Calculated properties

DFT (r2SCAN) run on La2SbO2 (space group I4/mmm, #139) finished: density of states within about 0.4 eV of the Fermi energy = 0.178 states/eV per atom, highest zone-center phonon frequency of the computed cell = 530.4 cm⁻¹
hybrid DFT (HSE06) run on CdGeN2 (cadmium germanium nitride) (space group I-42d, #122) finished: theoretical smallest valence-to-conduction band gap at the same k-point = 2.061 eV
GAM run on Zn2Ba2AsSbF2 (space group P4mm, #99), uniaxially strained by -1% along [100] finished: volume per atom = 24.3 A^3/atom
DFT (LDA) run on gamma-indium monoselenide, pressurized to 4.5 GPa finished: volume per atom = 25.2 A^3/atom
DFT-PBEsol run on MnCoPtNi (space group Pmmm), -0.75% biaxial strain in the (001) plane finished: density of states within about 0.2 eV of the Fermi energy = 1.119 states/eV per atom, average band velocity magnitude at EF = 2.690 10⁵ m/s, near-EF spin polarization = 35.99 %, maximum site-projected spin moment = 2.838 μ_B, elastic strain energy = 1.514 meV per atom, average in-plane stress (tensile positive) = -2.708 GPa
SCAN run on potassium cadmium phosphide (K4CdP2) (space group R-3m, #166) finished: volume per atom = 35.7 A^3/atom
DFT (r2SCAN) run on FeRu3Al8 intermetallic (space group Immm, #71) finished: longitudinal sound speed in the polycrystalline material = 7.772 km s⁻¹, transverse elastic wave velocity in the polycrystal = 4.752 km s⁻¹, ΘD (elastic) = 657.2 K
N12 run on defect stannite zinc indium selenide finished: volume per atom = 27.2 A^3/atom [measured: ZnIn2Se4 (I-4): volume 26.60 Å³/atom (diffraction)]
DFT (r2SCAN) run on cesium potassium sodium hydride (CsK2Na2H5) (space group C2/m, #12) finished: theoretical energy gap = 2.99 eV
WC run on AgBO2 (silver metaborate) (space group I-42d, #122) finished: formation energy from the elements = -1.43 eV/atom
rVV10 run on Sn2ZrS5Se (space group P3m1, #156) finished: formation energy from the elements = -0.84 eV/atom
DFT (r2SCAN) run on indium aluminum gallium selenide (In2AlGaSe4) (space group I-42m, #121) (remark: doubtful: the gap is so narrow that the bands may be crossed or inverted) finished: theoretical smallest valence-to-conduction band gap at the same k-point = 0.146 eV
PET-OMAD-S (machine-learned potential) run on LiY4Zn2Al (space group R-3m) finished: shear modulus (VRH average) = 26.31 GPa, Hill-averaged Young's modulus = 67.33 GPa, second-order elastic constant C11 = 99.77 GPa, second-order elastic constant C12 = 34.38 GPa, second-order elastic constant C13 = 21.05 GPa, second-order elastic constant C33 = 106.2 GPa
DFT (r2SCAN) run on argutite (germania), biaxially strained by +2% in the (110) plane, cell otherwise fixed finished: mean nearest-neighbor separation = 1.907 Å, minimum first-shell distance around Ge = 1.900 Å, largest Ge–ligand distance in the first coordination shell = 1.955 Å
PET-OMAD-S (machine-learned potential) run on AgSrSCl (space group P4/nmm, #129) finished: shear modulus (VRH average) = 16.92 GPa, Hill-averaged Young's modulus = 45.25 GPa, second-order elastic constant C11 = 75.64 GPa, second-order elastic constant C12 = 29.98 GPa, second-order elastic constant C13 = 36.66 GPa, second-order elastic constant C33 = 59.84 GPa
PBEsol on HSE06 bands + SOC run on ordered AlP0.5As0.5 (space group P-4m2, #115) finished: μn (directional avg., T = 300 K) = 674.7 cm² V⁻¹ s⁻¹, basal-plane electron mobility at 300 K = 564.0 cm² V⁻¹ s⁻¹, c-axis electron mobility at 300 K = 896.1 cm² V⁻¹ s⁻¹, direction-averaged hole drift mobility at 300 K = 159.0 cm² V⁻¹ s⁻¹, basal-plane μp at 300 K = 165.9 cm² V⁻¹ s⁻¹
vdW-DF run on indium gold antimonide (In3AuSb4) (space group I-42m, #121) (remark: without LO-TO splitting) finished: highest optical phonon frequency at Γ = 151 cm⁻¹
DFT-PBEsol run on HfBaAs2O8 (space group C2/m, #12) (remark: doubtful) finished: hole effective mass (harmonic mean over directions) = 3.587 m_e
DFT (r2SCAN) run on ordered Sn0.75Ge0.25O2 (space group P-4m2, #115), biaxially strained by +2% in the (110) plane, cell otherwise fixed finished: elastic strain energy = 11.31 meV per atom, average in-plane stress (tensile positive) = 6.788 GPa
DFT (r2SCAN) run on Hg3MgSe2Te2 (space group Cmm2, #35) finished: formation energy from the elements = -0.46 eV/atom
DFT (LDA) run on calcium copper arsenide (CaCu4As2) (space group R-3m, #166) finished: formation energy from the elements = -0.38 eV/atom
r2SCAN+D3(BJ) run on double perovskite cesium sodium indium chloride finished: total (electronic + ionic) dielectric constant = 6.8
r2SCAN+SOC run on Ti8Pb3Ge (space group Imm2) (remark: doubtful: it includes the strain energy of another functional's geometry) finished: alloy formation enthalpy from the P63/mmc parent compounds Ti2Ge and Ti2Pb = 14.09 meV per atom
MACE-MPA-0+D3(BJ) (machine-learned potential) run on CdI2-type hafnium diselenide, [1-100]–[0001] shear strain: +4.5% finished: elastic strain energy = 1.794 meV per atom, τ = 0.508 GPa